Calculated properties

| crystal | symmetry | theory | remark | result | measured |
|---|---|---|---|---|---|
| Mn<sub>2</sub>FeB<sub>2</sub> | P4/mbm | DFT-r2SCAN | - | largest local moment 2.38 μ_B; saturation magnetic polarisation J<sub>s</sub> 1.71 T; magnitude of the spin polarization at the Fermi level 42 %; ferromagnetic stabilization energy relative to the lowest competing magnetic order 48 meV per magnetic atom | - |
| Nd<sub>3</sub>Au<sub>3</sub>Bi<sub>4</sub> | I-43d | r²SCAN+rVV10 | 4f moments left out | net magnetization 0.00 μB per atom | - |
| Ag<sub>2</sub>MgGeSe<sub>4</sub> | I-4 | DFT-r2SCAN | - | electronic contribution to the dielectric constant from r2SCAN 7.15 | - |
| beta-Rb<sub>2</sub>C<sub>2</sub>O<sub>4</sub> | - | DFT-r2SCAN | - | volume 16.1 A^3/atom | volume = 16.09 Å³/atom (diffraction) |